{"formula": "wurtzite mercuric telluride", "sg": "P6_3mc", "xc": "Stillinger-Weber (force field)", "mean atomic volume [Å³/atom]": 33.7, "measured": "HgTe (F-43m): volume = 33.50 Å³/atom (diffraction)"}
{"formula": "YGaN2", "sg": "P4/mmm", "xc": "PET-OMat-S (machine-learned potential)", "minimum optical phonon frequency ω_min at the Γ point (imaginary modes negative) [cm^-1]": -246.6}
{"formula": "AgCoSi2", "sg": "Pmn2_1", "xc": "GGA-PBEsol", "mean atomic volume [Å³/atom]": 13.7}
{"formula": "Co3Au3Sn2", "sg": "P-6m2", "case": "+1.5% biaxial strain in the (0001) plane", "xc": "PET-OMat-S (machine-learned potential)", "energy relative to the unstrained structure [meV atom⁻¹]": 2.426, "average in-plane stress (σxx + σyy)/2 (tensile > 0) [GPa]": 1.588}
{"formula": "Pb2SeTe", "sg": "P4/mmm", "xc": "LDA", "mean atomic volume [Å³/atom]": 30.0}
{"formula": "FeCo", "sg": "Fd-3m", "xc": "GGA-PBEsol", "remark": "doubtful: it includes the strain energy of another functional's geometry", "formation energy from the elements [eV atom⁻¹]": 0.10}
{"formula": "ordered Zr0.5Ti0.5N", "sg": "P-6m2", "xc": "GGA-PBEsol", "mean atomic volume [Å³/atom]": 10.8}
{"formula": "Cs2Mg2SbBi", "sg": "P4mm", "xc": "PBE+D3(BJ)", "effective mass of electrons [m0]": 0.23}
{"formula": "ordered In0.5Ga0.5Se", "case": "two-dimensional crystal, +2% biaxial strain in its plane", "xc": "HSE", "remark": "doubtful", "valence band maximum below the vacuum level [eV]": 6.41}
{"formula": "PtRh2Ni3Al6", "sg": "Pmm2", "xc": "AM05", "density of electronic states g(E) within roughly 0.4 eV on either side of the Fermi level [states/eV per atom]": 0.458}
{"formula": "Ta3Ti3C4Si2", "sg": "P3m1", "case": "-1.6% biaxial strain in the (0001) plane", "xc": "GGA-PBE", "lattice strain Δd/d0 of the (0001) planes [%]": 1.618}
{"formula": "ordered Ge0.75Si0.25", "sg": "P3m1", "xc": "GFN1-xTB (tight binding)", "minimum optical phonon frequency ω_min at the Γ point (imaginary modes negative) [cm^-1]": 55.34}